DFT results

When La5InS8 (space group I-4) is calculated with HSE06 hybrid DFT, the calculated Eg^dir is 1.88 eV and the calculated Eg (with SOC) is 1.44 eV. We ran r²SCAN+U+rVV10 on KFe2Cl6 (potassium iron chloride) (space group P-1) and found that its calculated Eg^dir is 1.32 eV. We ran HSE06 hybrid DFT on Mg2MnIn3S8 (space group C2/m) and found that its calculated Eg^dir is 0.88 eV. We ran HSE06 hybrid DFT on SbXeF7 (space group P21/c) and found that its calculated Eg^dir is 4.69 eV, its calculated Eg (with SOC) is 4.47 eV and its calculated direct gap Eg,dir with spin-orbit coupling included is 4.47 eV. Experiment gives InS (Pnnm) a smallest direct gap of 2.58 eV (orthorhombic, single crystal, 10 K, optical absorption) and a band gap of 2.07 eV (β, orthorhombic, indirect). We ran GW (G₀W₀@r²SCAN) on indium monosulfide (space group Pnnm) and found that its calculated Eg^dir is 2.68 eV, its quasiparticle renormalization factor Z at the VBM is 0.76, its CBM quasiparticle weight Z is 0.79, its calculated Eg (with SOC) is 2.37 eV and its calculated direct gap Eg,dir with spin-orbit coupling included is 2.68 eV. We ran HSE06 hybrid DFT on KFeCl3 (potassium iron chloride) (space group C2/m) and found that its calculated Eg^dir is 3.84 eV. When RbTiIO6 (space group P312) is calculated with HSE06 hybrid DFT, the calculated Eg^dir is 3.87 eV, the calculated Eg (with SOC) is 3.76 eV and the calculated direct gap Eg,dir with spin-orbit coupling included is 3.87 eV. When Li4GaBr5 (lithium gallium bromide) (space group P3m1) is calculated with r²SCAN+rVV10, the calculated Eg^dir is 2.50 eV.